Computed values

According to r²SCAN, cadmium substituting for silicon ($\mathrm{Cd_{Si}}$) in SrSiO$_3$ in Pm-3m, No. 221 (1/8 substitution) has a calculated widest gap near the Fermi level of 2.352 eV and a calculated gap between filled and empty levels of 0.547 eV.
At the HSE06+D3(BJ) level, bromine substituting for tellurium ($\mathrm{Br_{Te}}$) (site 1 of 3) in Ga$_8$Te$_3$Se$_5$ in Pm, No. 6 (1/6 substitution) (remark: doubtful) shows a calculated widest gap near the Fermi level of 0.481 eV.
According to rVV10, a neutral missing tellurium atom ($\mathrm{V_{Te}}$) (site 2 of 4) in rhombohedral Ge$_4$Sb$_2$Te$_7$ (periodic cell with 52 atoms) has a calculated widest gap near the Fermi level of 0.210 eV and a calculated gap between filled and empty levels of 0.210 eV.
At the RS-DDH level, Fe3Al2Si3 in P-1 shows a calculated widest gap near the Fermi level of 0.602 eV and a calculated gap between filled and empty levels of 0.602 eV. Experimentally, it has a band gap of 0.18 eV (polycrystal, Arrhenius plot of resistivity).
According to r2SCAN0, nitrogen substituting for oxygen ($\mathrm{N_{O}}$) in Ba$_2$CdPoO$_6$ in Fm-3m, No. 225 (1/24 substitution) (remark: doubtful: the cell isn't fully relaxed) has a calculated widest gap near the Fermi level of 1.153 eV, a calculated gap between filled and empty levels of 0.000 eV, a net spin moment of the cell of 1 μB and a largest spin moment on one atom of 0.844 μB.
According to PBE0, neutral oxygen at an interstitial site ($\mathrm{O_{i}}$) in SnSi$_7$Ge$_8$ in P3m1, No. 156 (periodic cell with 32 atoms) has a calculated widest gap near the Fermi level of 1.426 eV and a calculated gap between filled and empty levels of 1.426 eV.
According to HSE06, selenium substituting for chlorine ($\mathrm{Se_{Cl}}$) in MgInCl$_3$ in Pm-3m, No. 221 (1/24 substitution) (remark: doubtful: the cell's symmetry or starting geometry may have kept it from a lower structure) has a calculated widest gap near the Fermi level of 3.392 eV and a calculated gap between filled and empty levels of 0.000 eV.
According to r2SCANh, Cu2ZnSiSe4 in Pmn21 has a calculated widest gap near the Fermi level of 1.641 eV and a calculated gap between filled and empty levels of 1.641 eV. In the lab, it shows a band gap of 2.15 eV (wurtz-stannite, indirect, E perpendicular to c, extrapolated to 0 K).
At the HSEsol level, ScAlN$_2$ in P2/m, No. 10 shows a calculated widest gap near the Fermi level of 1.831 eV and a calculated gap between filled and empty levels of 1.831 eV.
According to AM05, KNaLi$_2$S$_2$ in P4mm, No. 99 has a calculated widest gap near the Fermi level of 2.776 eV and a calculated gap between filled and empty levels of 2.776 eV.
According to r²SCAN, indium substituting for silicon ($\mathrm{In_{Si}}$) in BaSiSe$_3$ in C2/m, No. 12 (1/8 substitution) has a calculated widest gap near the Fermi level of 2.493 eV and a calculated gap between filled and empty levels of 0.000 eV.
At the r²SCAN level, bromine substituting for selenium ($\mathrm{Br_{Se}}$) in PbSnSSe in P2$_1$/m, No. 11 (1/8 substitution) (remark: doubtful: the cells may differ in a second way, such as a distortion that only some of them made, so their differences needn't come from the stated change) shows a calculated widest gap near the Fermi level of 0.445 eV and a calculated gap between filled and empty levels of 0.000 eV.
According to PBEsol+U, Mg$_5$Zn$_3$O$_8$ in I4/mmm, No. 139 has a calculated widest gap near the Fermi level of 2.118 eV and a calculated gap between filled and empty levels of 2.118 eV.
At the r2SCAN+D3(BJ)-ATM level, In$_3$P$_2$O$_8$ in I-43d, No. 220 shows a calculated widest gap near the Fermi level of 3.776 eV and a calculated gap between filled and empty levels of 3.776 eV.
According to HSE06, phosphorus substituting for sulfur ($\mathrm{P_{S}}$) (site 4 of 5) in Cd$_4$Hg$_3$S$_5$Se$_2$ in Cm, No. 8 (1/15 substitution) has a calculated widest gap near the Fermi level of 0.777 eV and a calculated gap between filled and empty levels of 0.000 eV.
At the HSE06 level, neutral aluminum on the scandium site ($\mathrm{Al_{Sc}}$) (site 4 of 4) in Sc$_7$AlN$_8$ in Pmmm, No. 47 (periodic cell with 32 atoms) shows a calculated widest gap near the Fermi level of 1.278 eV and a calculated gap between filled and empty levels of 1.278 eV.
According to GW (G0W0@r2SCAN), La$_2$Hf$_3$O$_9$ in I23, No. 197 has a calculated widest gap near the Fermi level of 4.285 eV and a calculated gap between filled and empty levels of 4.285 eV.
According to r2SCAN+rVV10, cadmium substituting for aluminum ($\mathrm{Cd_{Al}}$) (site 1 of 2) in SrAl$_4$O$_7$ in C2/c, No. 15 (1/16 substitution) has a calculated widest gap near the Fermi level of 3.180 eV and a calculated gap between filled and empty levels of 0.936 eV. Experiment gives SrAl4O7 (C2/c) an optical gap of 5.11 eV (powder, doped with 15% Dy3+, combustion synthesis, UV absorption).
According to DD-RSH-CAM, Ga5AlP3Sb3 in Pmm2 has a calculated widest gap near the Fermi level of 0.905 eV and a calculated gap between filled and empty levels of 0.905 eV.
At the r²SCAN level, a neutral missing hafnium atom ($\mathrm{V_{Hf}}$) (site 1 of 3) in Hf$_2$TiN$_2$O$_3$ in Amm2, No. 38 (periodic cell with 48 atoms) (remark: doubtful: two programs disagree under PBEsol) shows a calculated widest gap near the Fermi level of 0.909 eV.
At the SOGGA11 level, tellurium substituting for selenium ($\mathrm{Te_{Se}}$) (site 3 of 4) in In$_3$GaSe$_4$ in R3m, No. 160 (1/16 substitution) shows a calculated widest gap near the Fermi level of 0.939 eV and a calculated gap between filled and empty levels of 0.939 eV.
According to HSE06, tungsten substituting for cerium ($\mathrm{W_{Ce}}$) in ceria (CeO$_2$) (1/16 substitution) has a calculated widest gap near the Fermi level of 2.673 eV, a calculated gap between filled and empty levels of 0.542 eV, a net spin moment of the cell of 2 μB and a largest spin moment on one atom of 1.343 μB. When undoped CeO2 (Fm-3m) is measured, the band gap is 3.15 eV.
According to HSE06, a neutral F vacancy in Hg2Zn2OF6 in Fd-3m (44-atom cell) has a calculated widest gap near the Fermi level of 2.183 eV and a calculated gap between filled and empty levels of 0.000 eV.
At the r²SCAN level, copper substituting for silicon ($\mathrm{Cu_{Si}}$) in pyrite-type SiN$_2$ (1/8 substitution) shows a calculated widest gap near the Fermi level of 3.870 eV and a calculated gap between filled and empty levels of 0.000 eV.